Simulation summary

compound	symmetry	system	theory	remark	result	experimental value
Mn2O5Sr2	Pbam	-	DFT (r2SCAN)	-	largest spin moment on one atom 3.680 μB	ordered moment 3.44 μB (for Mn, at 20 K, by neutron diffraction, on a powder)
Ga2Pb	Fd-3m	-	DFT (PBE)	without LO-TO splitting	highest zone-center phonon frequency 177 cm-1	-
face-centered cubic titanium	-	-	DFT (PBEsol)	-	bulk modulus 114 GPa	Ti (P63/mmc): bulk modulus 110 GPa (polycrystal, 99.0% Ti, annealed bar)
RuTe2	Pa-3	+3% biaxial strain in the (001) plane, other dimensions held	DFT (PBE)	-	mean distance to the nearest neighbour 2.702 Å; shortest distance from Ru to its first shell of neighbours 2.702 Å; longest distance from Ru to its first shell of neighbours 2.747 Å	-